Simulation summary

ZnS2O7 (P-1) by r2SCAN meta-GGA (remark: doubtful: it includes the strain energy of another functional's geometry) → formation energy from the elements -1.48 eV/atom
W2Co3Cu (R-3m) by PET-OMat-S (machine-learned potential) (remark: without LO-TO splitting) → top zone-centre optical mode 418 cm^-1
Cr₆O (P-31m, No. 162) by r2SCAN meta-GGA (remark: doubtful: the reference from which the result counts may be unsound) → formation energy from the elements 0.15 eV/atom
Cd₅S₃Te₂ (Imm2, No. 44) by HSE06 hybrid DFT → theoretical energy band gap 1.12 eV [measured: CdS0.6Te0.4 (alloy): optical gap 1.54 eV (film, direct allowed transition, Tauc plot)]
Nb₃Ru₆Ti₂Al (Immm, No. 71) by rev-vdW-DF2 → theoretical energy band gap 0.00 eV
TaNbN₂ (Imm2, No. 44), +1.6% biaxial strain in the (001) plane by GGA-PBEsol → N(E) within ~0.2 eV of EF 0.060 states/eV per atom, elastic strain energy 12.52 meV/atom, mean biaxial stress (tension positive) 11.83 GPa
Ba3Sr3Pb2SbGe3 (C2) by GAM → average volume per atom 37.9 Å^3/atom
CoPtAuAgSn₄ (Cm, No. 8) by PET-OMat-S (machine-learned potential) → average volume per atom 21.2 Å^3/atom
KS (P6₃/mmc, No. 194), started as wurtzite by r2SCAN meta-GGA → N(E) within ~0.2 eV of EF 3.362 states/eV per atom, Fermi velocity averaged over the Fermi surface 0.696 10⁵ m/s, energy per atom referenced to the P-62m structure 805.0 meV/atom
CVMo (P3m1, No. 156) by r2SCAN meta-GGA → N(E) within ~0.2 eV of EF 0.524 states/eV per atom
Sc₅SbS₄Te₅ (P3m1, No. 156) by rev-vdW-DF2 → average volume per atom 26.3 Å^3/atom
GeS₂ (P2₁/c, No. 14) by HSE06 hybrid DFT → theoretical energy band gap 3.53 eV [measured: GeS2 (phase not stated): band gap 3.4 eV]
C₂₃H₆F₁₀O₂S₂ (P-1, No. 2), at 2 GPa by PET-MAD-S 1.6+D3(BJ) (machine-learned potential) → average volume per atom 10.2 Å^3/atom [measured: C23H6F10O2S2 (P-1) at ambient pressure: volume 12.06 Å³/atom (293 K, diffraction)]
CsCdInCl₆ (P312, No. 149) by AM05 (remark: doubtful) → orientationally averaged effective hole mass (harmonic average) 7.499 m_e
GaBNAs (Cmm2, No. 35) by rVV10 → formation energy from the elements -0.01 eV/atom
tetragonal CaTiO₃ perovskite, -0.75% uniaxial strain along [001] by vdW-DF3-opt1 → theoretical lowest direct band-gap energy E_dir 2.329 eV [measured: unstrained CaTiO3 (orthorhombic perovskite, Pnma): smallest direct gap 3.5 eV (Gamma-Gamma, approximate)]
In6N5As (P31m) by PET-OMAD-S (machine-learned potential) → shear modulus (VRH average) 44.74 GPa, Young's modulus (Voigt–Reuss–Hill average) 118.5 GPa, single-crystal elastic constant C11 177.0 GPa, single-crystal elastic constant C12 84.34 GPa, single-crystal elastic constant C13 72.67 GPa, single-crystal elastic constant C33 196.0 GPa
WGe₄C₅ (R3m, No. 160) by GGA-PBEsol → average volume per atom 12.1 Å^3/atom
Ba₂Si₃O₈ (P2₁, No. 4), +0.75% biaxial strain in the (001) plane by GGA-PBEsol → elastic strain energy 0.532 meV/atom, mean biaxial stress (tension positive) 0.725 GPa
Si2H7NS (Cc), +1.5% biaxial strain in the (001) plane by rVV10 (remark: doubtful) → orientationally averaged effective hole mass (harmonic average) 1.972 m_e
TlF (Fm-3m) by HSE06 hybrid DFT → theoretical energy band gap 2.99 eV
Mg₂ZrVN₄ (P2/m, No. 10) by PBEsol+DMFT → largest lasting magnetic moment of any d shell in the paramagnetic regime 0.548 μ_B, largest instantaneous d-shell magnetic moment 1.684 μ_B, quasiparticle mass enhancement 1/Z 1.567
Ba₃GeO (Pm-3m, No. 221) by MACE-MPA-0 (machine-learned potential) → average volume per atom 31.4 Å^3/atom
NaTaO₃ (Pm-3m, No. 221), on the lattice of NaUO3 by GGA-PBEsol → mean nearest-neighbour distance 2.303 Å, mean Ta-site bond distance (CN = 6) 2.127 Å
Sn4S6SeTe (R3m) by mBJ → theoretical lowest direct band-gap energy E_dir 1.056 eV
MgCd₃SeTe₃ (R3m, No. 160) by HSE06 hybrid DFT → theoretical energy band gap 1.63 eV
HfAu₄ (I4/mmm, No. 139), on the lattice of NbAu4 by HSE06 hybrid DFT → N(E) within ~0.2 eV of EF 0.448 states/eV per atom
MgO (P3m1) by GGA-PBEsol → optical transition energy (median) 8.913 eV
YRu₃AlSn (P6₃/mmc, No. 194) by HISS → theoretical energy band gap 0.00 eV
CoPdO₃ (R3, No. 146), R3 order with 62% unlike pairs by MACE-MPA-0 (machine-learned potential) → vt (polycrystal) 2.703 km/s, θD from the mean sound velocity 409.3 K
La₄IrO₇ (C2/m, No. 12), at 6 GPa by MACE-MPA-0 (machine-learned potential) → average volume per atom 14.9 Å^3/atom
Hf₂Pt₃Ni₃ (Pmmm, No. 47) by MACE-MPA-0 (machine-learned potential) → formation energy from the elements -0.84 eV/atom